DFT results

At the r²SCAN level, tetragonal Ga₃CuSb₂Te₂ (space group P4̄m2) (remark: without LO-TO splitting) shows a highest Γ-point phonon frequency of 229 cm⁻¹.
According to PBEsol, GdFe2Si2 (space group I4/mmm) (remark: without LO-TO splitting) has a highest Γ-point phonon frequency of 431 cm⁻¹.
As measured, Mg2GeO4 (spinel, Fd-3m) has an optical gap of 5.1 eV (film, spectroscopic ellipsometry). According to HISS, Mg2GeO4 (space group Fd-3m) (+3% uniaxial strain along [001], other dimensions held) has a calculated energy gap of 6.4 eV.
According to r²SCAN, cubic Y₃MgC (space group Pm3̄m) (+3% [110] uniaxial strain, lateral dimensions fixed) has a near-Fermi-level density of states (DOS, window half-width ≈ 0.2 eV) of 1.206 states/eV per atom, a strain energy of 8.235 meV/atom and a uniaxial stress (tension positive) of 3.525 GPa.
At the PET-OMAD-S (machine-learned potential) level, cubic W₃Te (space group Pm3̄n) shows a volume of 17 Å3/atom.
According to HISS, orthorhombic AgNi₃ (space group Pmm2) (remark: doubtful: the cell isn't fully relaxed) has a calculated energy gap of 0.0 eV.
At the r²SCAN level, tetragonal GaPt₆Mg (space group P4/mmm) shows a volume of 15 Å3/atom.
In the lab, MoMgO4 (C2/m) shows a volume of 13.23 Å³/atom (293 K, diffraction). At the r²SCAN+D3(BJ)-ATM level, monoclinic MoMgO₄ (space group P2₁/c) shows a volume of 27 Å3/atom.